Computed values

GGA-PBE predicts that simple cubic elemental bismuth has a V/N of 35 A^3/atom. Experiment gives Bi (R-3m) a volume of 35.38 Å³/atom (diffraction).